Task: estimate the optB88-vdW result for a Ta-for-Mo substitution (TaMo) in MoZrLi2O6 (R3) (on 1 of 4 sublattice sites).
Answer: calculated largest gap near EF 3.097 eV and calculated E_gap (HOMO-LUMO) 0.000 eV

Q: What does PBE give for PtFe6Ge (P4/mmm)?
A: The magnetic moment per atom is 1.85 μ_B/atom.

Q: What does PBE give for CoMnTi2 (P4/mmm)?
A: The GH is 78.59 GPa, the Hill-averaged Young's modulus is 205.5 GPa, the single-crystal elastic constant C11 is 328.0 GPa, the single-crystal elastic constant C12 is 105.8 GPa, the single-crystal elastic constant C13 is 97.74 GPa and the single-crystal elastic constant C33 is 339.5 GPa.

Q: What does LDA give for a (110) surface slab of SnPbTe2 (roughly 10 Å in thickness, a {100} face of the cubic parent, outermost tin substituted with zinc)?
A: The WF is 5.08 eV.

Task: estimate the LDA result for a (10-10) film of PtCuSn2 (about 11 Å thick, with Si for the outermost Sn).
Answer: average nearest-neighbor distance ⟨dNN⟩ 2.525 Å, thickness t measured between outermost atomic centres 7.951 Å and nearest-neighbor distance between a substituted site and the rest of the film 2.384 Å

In experiments on IrMn3 (L12 (AuCu3 type), Pm-3m), the density is 11070 kg/m³, or 11.07 g/cm³.
Task: estimate the PBE result for IrMn3 (P6_3/mmc).
Answer: unit cell dimension a 5.167 Å, length of lattice vector c 4.038 Å, crystal density 12.70 g/cm³, average nearest-neighbor distance ⟨dNN⟩ 2.458 Å and shortest nearest-neighbor distance 2.422 Å

Task: estimate the RPBE result for ScLuLa2O6 (Pm).
Answer: me* 0.70 m_0

Task: estimate the PBEsol result for TaHfB2 (P4/mmm).
Answer: density of states within about 0.4 eV of the Fermi energy 0.329 states/eV per atom

When bulk MgCl2 (R-3m) is measured, the band gap is 7.5 eV (estimated from Cl K X-ray emission and absorption spectra).
Q: What does HSE06@PBE give for a 2D slab of alpha-magnesium chloride (4 layers thick)?
A: The calculated band-gap energy is 7.11 eV.

Q: What does PBE give for a Ge-for-N substitution (GeN) (next to 3 Al and 1 In) in Al2InScN4 (Pm) (on 1 of 16 sublattice sites)?
A: The unit cell dimension a is 5.522 Å, the lattice parameter b is 3.391 Å, the length of lattice vector c is 5.779 Å, the avg. dopant–NN distance (4 neighbors) is 2.447 Å and the volumetric strain based on volume per atom is 4.946 %.

Task: estimate the vdW-DF2 result for a Fe-for-Mn substitution (FeMn) in MnNaSb (P4/nmm) (on 1 of 8 sublattice sites).
Answer: total spin moment ms of the cell 1 μ_B and largest on-site spin moment 3.806 μ_B

Q: What does LDA give for a 2D slab of HfSSe (Cm) (1 monolayer)?
A: The electron affinity χ is 5.33 eV.

Q: What does LDA give for a W-for-Mo substitution (WMo) in Mo3KS3 (P6_3/m) (W doping level: 8.33%)?
A: The unit cell dimension a is 8.526 Å, the length of lattice vector c is 4.371 Å, the avg. dopant–NN distance (10 neighbors) is 2.592 Å and the volumetric strain based on volume per atom is 0.221 %.

Q: What does PET-OMat-S (machine-learned potential) give for a N-for-C substitution (NC) (next to 3 Si and 1 Sn) in GeSi3C3Sn (P3m1) (on 1 of 12 sublattice sites)?
A: The substitution energy is 0.24 eV.

Q: What does LDA give for Sc2Ti2O7 (C2/m)?
A: The ε(0) is 15.1.

Task: estimate the PBE result for a neutral H interstitial in ZrTi3O8 (C222) (36-atom cell) (remark: doubtful).
Answer: total spin moment ms of the cell 0.333 μ_B and largest on-site spin moment 0.046 μ_B